Computed values

- CrMn2Cu (Fm-3m): r²SCAN magnetic moment per atom 2.94 Bohr magnetons per atom
- Nb2Co3Ge (P6_3/mmc): SevenNet-0 (machine-learned potential) mean atomic volume 13.3 Å³/atom
- Ti3Cu4 (I4/mmm), biaxial ε∥ = +1.2%, (001) plane: DFT-LDA DOS within ~0.2 eV of EF 0.609 states/eV per atom, spin polarization ratio near the Fermi energy 0.60 %, largest atomic spin magnetic moment 0.196 Bohr magnetons [experiment: unstrained Ti3Cu4 (I4/mmm): ordered moment = 0.17 μB (single crystal, for Ti, 5 K, single-crystal neutron diffraction)]
- Y4SnAsS2 (P2/m): PET-OMAD-S (machine-learned potential) enthalpy of formation -1.65 eV per atom
- TaSnSi6C4Ge4 (Amm2): DFT-LDA (remark: doubtful: it includes the strain energy of another functional's geometry) enthalpy of formation 0.33 eV per atom
- LiTiSe2 (R-3m), in the LiCrSe2 lattice: r²SCAN magnetic moment per atom 0.25 Bohr magnetons per atom
- RbGaBiH (P3m1): r²SCAN enthalpy of formation -0.34 eV per atom
- β-germanium telluride, at 2 GPa: r²SCAN mean atomic volume 25.8 Å³/atom [experiment: GeTe (Fm-3m) at ambient pressure: volume = 26.81 Å³/atom (diffraction)]
- FeIrNiGa (F-43m): optB88-vdW (remark: doubtful: it includes the strain energy of another functional's geometry) enthalpy of formation -0.19 eV per atom
- ordered Sc3Zr0.5Ti0.5O (Cm): GGA-PBEsol bulk modulus K 92 GPa
- cubic tin dioxide (Pa-3): r²SCAN (remark: doubtful) theoretical bandgap 1.56 eV [experiment: SnO2 (phase not stated): band gap = 3.5 eV (before swift heavy ion irradiation)]
- Ti2IrSi2 (P4/mbm): HSE mean atomic volume 14.4 Å³/atom
- ordered Ba1.5Ca0.5Ag2SeTeF2 (I4mm): GGA-PBEsol theoretical smallest valence-to-conduction band gap at the same k-point 1.053 eV
- Ti4CoCu8Al3 (P4/mmm), biaxial ε∥ = -1.6%, (001) plane: HSE (remark: doubtful: the cells may be in different spin or electronic states, so their differences needn't come from the stated change) magnetic moment per atom 0.37 Bohr magnetons per atom
- C14H16N2Se6 (P-1), at 4 GPa: r2SCAN+D3(BJ) theoretical bandgap 0.87 eV
- Ta3W2Mo3 (Immm), uniaxially strained by +0.8% along [010]: OFR2 DOS within ~0.2 eV of EF 0.472 states/eV per atom